[DFT-r2SCAN] HfTaTi2Si4 (Pmmm): mean atomic volume = 15.5 Å³ per atom
[WC] hexagonal Co2Ge (P63/mmc), at 5 GPa: calculated VBM–CBM gap = 0.00 eV [expt.: Co2Ge (hexagonal, P63/mmc) at ambient pressure: band gap 0 eV (metallic, no gap)]
[DFT-PBEsol] GeSi3O8 (C2), (001) biaxial strain, ε = +2%: electron band mass = 0.61 m_e
[HSE06@PBE] InGaS3 (C2/m): calculated minimum vertical band gap = 1.190 eV [expt.: InGaS3 (P61): band gap 2.73 eV (imaging spectroscopic ellipsometry)]
[DFT-PBE] ZnTe (F-43m) (remark: doubtful): average high-frequency dielectric constant = 9.065, direction-averaged n(0) = 3.011 [expt.: electronic permittivity 7.3 (optical dielectric constant), refractive index 2.7 (zincblende, 300 K)]
[AM05] ScAlO3 (R3c) (remark: doubtful): electron band mass = 2.71 m_e
[DFT-r2SCAN] TaW (Cmmm), uniaxial strain ε = +3% along [100] (remark: without LO-TO splitting): highest-frequency Γ mode without LO–TO splitting = 188 cm^-1
[DFT-PBEsol] Si5C4Ge (Imm2): ΔHf = -0.01 eV per atom
[rigid-ion Morse (force field)] Sr2ZrTiO6 (P4mm) (remark: doubtful): mean atomic volume = 13.3 Å³ per atom
[vdW-DF] Pd3PtGe2Sn2 (Pm) (remark: doubtful: it includes the strain energy of another functional's geometry): ΔHf = -0.27 eV per atom
[DFT-PBE] cubic CsHgCl3, uniaxial strain ε = +1.5% along [110]: elastic strain energy = 0.537 meV atom⁻¹, longitudinal stress in uniaxial tension (+) or compression (−) = 0.375 GPa
[DFT-PBEsol] GdZnPO (R-3m): maximum spin magnetic moment on a single atom = 6.763 μB
[MS2] 1T-PtTe2: mean atomic volume = 24.0 Å³ per atom [expt.: volume 24.43 Å³/atom (diffraction)]
[PBE+D3(BJ)] MgCu2 (I4/mmm), uniaxial strain ε = -3% along [100] (remark: doubtful): elastic strain energy = -1.794 meV atom⁻¹
[DFT-PBE] TiMo (Cmmm): D(EF) = 1.199 states/eV per atom, mean Fermi velocity ⟨vF⟩ = 4.419 10⁵ m/s, arithmetic mean of the Voigt and Reuss shear moduli = 42.63 GPa, E_Hill = 118.3 GPa, Hill-averaged Poisson ratio = 0.388, longitudinal sound speed in the polycrystalline material = 5.576 km s⁻¹
[DFT-PBE] rhodochrosite (MnCO3) (R-3c): electron band mass = 1.64 m_e
[LDA+U] TiO2 (Pca21), using the HfO2 cell parameters: calculated minimum vertical band gap = 2.333 eV [expt.: unstrained TiO2 (anatase, I41/amd): smallest direct gap 3.5 eV]
[DFT-PBEsol] HfTaC2 (P-4m2): compression modulus = 203 GPa
[SevenNet-0 (machine-learned potential)] ZnGd (Pm-3m): ΔHf = -0.37 eV per atom
[PET-OMAD-S (machine-learned potential)] LiFeP (P4/nmm), uniaxial strain ε = +3% along [110]: elastic strain energy = 5.546 meV atom⁻¹, longitudinal stress in uniaxial tension (+) or compression (−) = 4.561 GPa
[DFT-PBEsol] GdY2N3 (P-3m1): arithmetic mean of the Voigt and Reuss shear moduli = 122.5 GPa, E_Hill = 295.6 GPa, single-crystal elastic constant C11 = 330.1 GPa, single-crystal elastic constant C12 = 84.61 GPa, single-crystal elastic constant C13 = 87.80 GPa, single-crystal elastic constant C33 = 328.0 GPa
[revTPSS] La3Zr3In2C2 (P-4m2), using the Sr3Zr3In2C2 cell parameters: average DOS within approximately ±0.2 eV of the Fermi level = 0.564 states/eV per atom
[WC] Pt2CuAl (P4/mmm), uniaxial strain ε = +1.5% along [110]: average DOS within approximately ±0.2 eV of the Fermi level = 0.176 states/eV per atom, mean Fermi velocity ⟨vF⟩ = 6.225 10⁵ m/s
[PET-OMAD-S (machine-learned potential)] Sn7Ge (P-43m), (110) biaxial strain, ε = +1.5%: mean atomic volume = 33.8 Å³ per atom